Computed values

Q: What does DFT-LDA give for the strontium zirconium titanium oxide Sr₂ZrTiO₆ in P4/mmm, #123?
A: The volume is 12.7 Å³/atom.

Q: What does optB88-vdW give for intermetallic MnPd₃ in Pm3̄m, #221?
A: The volume is 15.0 Å³/atom.
Experimentally, MnPd3 (I4/mmm) has a volume of 14.83 Å³/atom (diffraction).

Q: What does PBE+U give for the nickel lead tin oxide Ni₂PbSnO₇ in Ima2, #46?
A: The volume is 11.6 Å³/atom.

Q: What does MACE-MPA-0 (machine-learned potential) give for lanthanum copper oxytelluride in P4/nmm, #129?
A: The volume is 20.5 Å³/atom.

Q: What does GGA-PBEsol give for the bismuth titanium aluminum oxide Bi₂TiAlO₆ in R3, #146?
A: The volume is 11.6 Å³/atom.

Q: What does GGA-PBE give for ZrO2 in P42/nmc?
A: The volume is 11.4 Å³/atom.
When ZrO2 (P42/nmc) is measured, the volume is 11.13 Å³/atom (diffraction).

Task: estimate the GGA-PBE result for SbNb₂VO₁₀ in Pm, #6.
Answer: volume 13.5 Å³/atom

Task: estimate the GGA-PBE result for the manganese platinum phosphide MnPtP in P6̄2m, #189.
Answer: volume 14.3 Å³/atom

Task: estimate the MACE-MPA-0 (machine-learned potential) result for PbCaHf2O6 in I-42m.
Answer: volume 13.7 Å³/atom

Q: What does GGA-PBE give for Ag2CuSn in Pmn21 (at 8 GPa)?
A: The volume is 16.8 Å³/atom.

Q: What does PET-OMat-S (machine-learned potential) give for the sodium platinum germanide NaPtGe₃ in I4mm, #107?
A: The volume is 20.5 Å³/atom.

Task: estimate the GGA-PBE result for Sn2PbSi5 in Cm.
Answer: volume 26.3 Å³/atom

Q: What does rev-vdW-DF2 give for fluorite-type CoSi2 in Fm-3m?
A: The volume is 12.8 Å³/atom.
Measurements on CoSi2 (Fm-3m) find a volume of 12.87 Å³/atom (diffraction).

Q: What does SevenNet-l3i5 (machine-learned potential) give for the titanium niobium silicide TiNbSi₂ in R3̄m, #166 (remark: doubtful: it relaxed to a cell whose proportions differ from the given one's by over 8%)?
A: The volume is 16.9 Å³/atom.

Task: estimate the GGA-PBEsol result for SrC₂N₂Te₂ in C2/c, #15.
Answer: volume 22.9 Å³/atom

Task: estimate the GGA-PBEsol result for HfZrC2 in R-3m (+0.8% biaxial strain in the (11-20) plane).
Answer: volume 12.6 Å³/atom

Q: What does MS2 give for intermetallic LiAl₂ in Fm3̄m, #225?
A: The volume is 17.4 Å³/atom.

Q: What does CHGNet 0.3.0+D3(BJ) (machine-learned potential) give for the indium aluminum nitride InAl₅N₆ in P3m1, #156 (under 15 GPa pressure)?
A: The volume is 10.4 Å³/atom.

Task: estimate the r2SCAN meta-GGA result for chalcopyrite copper gallium diselenide in I4̄2d, #122 (under 1 GPa pressure).
Answer: volume 21.5 Å³/atom
Experiment gives CuGaSe2 (I-42d) at ambient pressure a volume of 21.76 Å³/atom (293 K, diffraction).

Task: estimate the GGA-PBEsol result for NiAs-type SnCu in P6₃/mmc, #194 (-4.5% axial strain in the [0001] direction).
Answer: volume 17.9 Å³/atom
When unstrained SnCu (P63/mmc) is measured, the volume is 19.33 Å³/atom (diffraction).

Task: estimate the GGA-PBEsol result for the magnesium cadmium zinc oxide MgCd₂ZnO₄ in R3m, #160.
Answer: volume 14.0 Å³/atom

Q: What does EAM (force field) give for intermetallic FeCo₉ in Amm2, #38 (-3% axial strain in the [010] direction)?
A: The volume is 11.0 Å³/atom.

Q: What does r2SCAN meta-GGA give for Si3Ge2Sn in Imm2?
A: The volume is 23.1 Å³/atom.

Q: What does WC give for hexagonal close-packed ruthenium (under 12 GPa pressure)?
A: The volume is 13.0 Å³/atom.
Measurements on Ru (P63/mmc) at ambient pressure find a volume of 13.55 Å³/atom (diffraction).

Task: estimate the PET-OMat-S (machine-learned potential) result for B2 IrAl in Pm3̄m, #221 (under 1.5 GPa pressure).
Answer: volume 13.6 Å³/atom

Q: What does LAK give for intermetallic Y₂AgGa in P4/mmm, #123?
A: The volume is 24.6 Å³/atom.

Q: What does optB88-vdW give for WMoP₂I₂ in Pmc2₁, #26 (under 4 GPa pressure)?
A: The volume is 21.7 Å³/atom.

Q: What does MACE-MPA-0 (machine-learned potential) give for MnSbO₃ in R3m, #160 (-2% (0001) biaxial strain)?
A: The volume is 12.9 Å³/atom.

Task: estimate the AM05 result for β-silicon nitride (starting from the P63/m structure).
Answer: volume 10.6 Å³/atom
Experimentally, Si3N4 (P63/m) has a volume of 10.39 Å³/atom (150 K, diffraction).

Q: What does EAM (force field) give for intermetallic PtPdNi₂ in Pmmm, #47?
A: The volume is 12.8 Å³/atom.

Task: estimate the MACE-MPA-0 (machine-learned potential) result for SnSi₄C₅ in R3m, #160 (-1.6% axial strain in the [0001] direction).
Answer: volume 11.5 Å³/atom

Q: What does DFT-LDA give for simple cubic bismuth in Pm3̄m, #221?
A: The volume is 32.8 Å³/atom.
Measurements on Bi (R-3m) find a volume of 35.38 Å³/atom (diffraction).